When C15b MgCu₄Sn ((001) biaxial strain, ε = +2%) is calculated with SCAN+rVV10, the volume is 14 Å³ per atom.
When hexagonal MoTe₂ (-0.5% [0001] uniaxial strain) is calculated with DFT-LDA, the volume is 24 Å³ per atom. When unstrained MoTe2 (P63/mmc) is measured, the volume is 24.96 Å³/atom (diffraction).
We ran AM05 on LiZnN (space group F-43m) and found that its volume is 10 Å³ per atom. As measured, it has a volume of 9.67 Å³/atom (diffraction).
When Ta₂Ti₃Ni (space group R3̄m) is calculated with DFT (PBEsol), the volume is 16 Å³ per atom.
When Cs₃AuSeS (space group R3c) is calculated with DFT (r2SCAN), the volume is 43 Å³ per atom.
We ran DFT (r2SCAN) on RhPt2Zn4 (space group I4/mmm) and found that its volume is 15 Å³ per atom.
When MgZnGe2O6 (space group R3) is calculated with DFT-LDA, the volume is 10 Å³ per atom.
When RbCaH₃ (space group Pm3̄m) is calculated with AFQMC, the volume is 18 Å³ per atom. When it is measured, the volume is 18.80 Å³/atom (diffraction).
When ZnHg₃Te₄ (space group Amm2) is calculated with BEEF-vdW, the volume is 36 Å³ per atom.
We ran DFT (PBEsol) on CuSc₂O (space group R3m) and found that its volume is 14 Å³ per atom.
When Rh3Sb (space group I4/mmm) is calculated with DFT (PBEsol), the volume is 15 Å³ per atom.
We ran vdW-DF3-opt1 on NiAs-type NbS and found that its volume is 15 Å³ per atom. Experimentally, it has a volume of 15.42 Å³/atom (diffraction).
We ran r2SCAN+D3(BJ) on Zr₂TiSSe₅ (space group Cm) (at 2 GPa) and found that its volume is 23 Å³ per atom.
When MgZnCd2Se4 (space group Cm) is calculated with DFT (r2SCAN), the volume is 27 Å³ per atom.
We ran HISS on MgZr3N (space group Pmmm) (-2.4% biaxial strain in the (100) plane) and found that its volume is 18 Å³ per atom.
When SnGe (space group P3̄m1) is calculated with WC, the volume is 29 Å³ per atom.